Computed values

DFT (r2SCAN) run on CsSnF3 [R3c] finished: hole mass (harmonic mean over directions) = 1.293 m_e
OFR2 run on RhSnTe [P21/c] finished: computed band gap = 0.19 eV
DFT (r2SCAN) run on TlLi2BiCl6 [R-3], at 1 gigapascals finished: hole mass (harmonic mean over directions) = 0.739 m_e
DFT-PBEsol run on YLuAu2In4 [Amm2] finished: volume = 22.1 Å³ per atom
SevenNet-l3i5 (machine-learned potential) run on Ti6NiAs2 [P-62m] finished: bulk modulus = 117 GPa
DFT-PBEsol run on InGa4AlP6 [Pmm2] finished: volume = 21.0 Å³ per atom
vdW-DF2 run on HfTi3Se8 [C2/m], at 1 GPa finished: computed band gap = 0.00 eV
BEEF-vdW run on Ti2TeSe [P-6m2] finished: volume = 19.4 Å³ per atom
OFR2 run on Sr3BiO6 [R-3] (remark: doubtful: it includes the strain energy of another functional's geometry) finished: formation energy = -2.06 eV per atom
DFT-PBEsol run on ScTaCoSi2 [C2/m] finished: volume = 14.5 Å³ per atom
rMS-RPBEl run on PbAs2O6 [P-31m] finished: electron effective mass = 0.35 electron masses
mBEEF run on SrBiFeNbO6 [R3], (0001) plane strained biaxially by -2.25%, remaining dimensions unchanged finished: largest spin moment on one atom = 3.637 μB, energy relative to the unstrained cell = 12.88 meV/atom, mean in-plane stress, positive in tension = -6.476 GPa
HSE06+D3 run on LaSeCl [Pmmn], fixed YSeCl cell (remark: doubtful) finished: electron effective mass = 0.72 electron masses
SevenNet-0 (machine-learned potential) run on Mg4SSeTe2 [C2/m] finished: formation energy = -1.02 eV per atom
hybrid DFT (HSE06) run on BiNbO4 [C2/c], (010) plane strained biaxially by +1.5%, remaining dimensions unchanged finished: computed smallest direct gap = 3.994 eV, energy relative to the unstrained cell = 6.217 meV/atom, mean in-plane stress, positive in tension = 5.249 GPa; vs experiment: unstrained BiNbO4 (P-1): band gap = 3.36 eV (powder, diffuse reflectance)
DD-RSH-CAM run on RbNiO6I [P312], at 6 gigapascals finished: computed smallest direct gap = 4.893 eV, median energy of the optical transitions = 8.952 eV